First-principles data

r2SCAN meta-GGA run on MgZnSn4O10 (#38), Ga_Sn center (site 1 of 2), sublattice concentration 1/12 finished: max. atomic spin moment ms = 0.130 μ_B
r2SCAN meta-GGA run on 2H-BaMnO3 (#194) finished: max. atomic spin moment ms = 2.810 μ_B [lab value: ordered moment = 1.31 μB (for Mn, 1.7 K, neutron powder diffraction)]
rev-vdW-DF2 run on MnNiCl2I2 (#8), sheet, layer count 1 finished: max. atomic spin moment ms = 4.347 μ_B
r2SCAN meta-GGA run on arsenopyrite FeAsS, Fe_S (q = 0) center, calculated in a cell of 36 atoms finished: max. atomic spin moment ms = 2.665 μ_B
DFT (PBEsol) run on LiSrTiH6 (#216) finished: max. atomic spin moment ms = 0.739 μ_B
DFT (PBE) run on Al4As3Sb (#156), Va_Al (q = 0) center (site 1 of 4), calculated in a cell of 32 atoms finished: max. atomic spin moment ms = 0.161 μ_B
r2SCAN meta-GGA run on rhombohedral BiFeO3 (#161) (remark: not the ground state) finished: max. atomic spin moment ms = 3.863 μ_B [lab value: ordered moment = 3.9 μB (for Fe, give or take 0.2, including the spin that spreads onto neighbouring oxygen, at 5 K, by inelastic neutron scattering, on a single crystal)]
HSEsol run on BiVP2Br2 (#6) finished: max. atomic spin moment ms = 1.220 μ_B
r2SCAN+rVV10 run on W2SSe3 (#156), W_Se (q = 0) center (site 1 of 3), calculated in a cell of 24 atoms finished: max. atomic spin moment ms = 1.412 μ_B
DFT (PBE) run on CrN (#139) finished: max. atomic spin moment ms = 2.045 μ_B [lab value: CrN (phase not stated): ordered moment = 2.36 μB (for Cr, 4.2 K, low-temperature distorted phase, neutron diffraction)]
HSE06 hybrid DFT run on MoVS2Te2 (#156) finished: max. atomic spin moment ms = 1.054 μ_B
AM05 run on CoNiBr4 (#12), sheet, layer count 1 finished: max. atomic spin moment ms = 2.418 μ_B
r2SCAN meta-GGA run on AgCrS2 (R3m) finished: max. atomic spin moment ms = 3.048 μ_B [lab value: ordered moment = 2.66 μB (for Cr, 1.5 K, neutron powder diffraction)]
r2SCAN meta-GGA run on Sr2RuSnO6 (#87) finished: max. atomic spin moment ms = 1.512 μ_B
DFT (PBEsol) run on C15b ZrNi5 finished: max. atomic spin moment ms = 0.203 μ_B
DFT (PBEsol) run on Li2TaNbO6 (#146), Mo_Ta center, sublattice concentration 1/4 (remark: doubtful) finished: max. atomic spin moment ms = 0.364 μ_B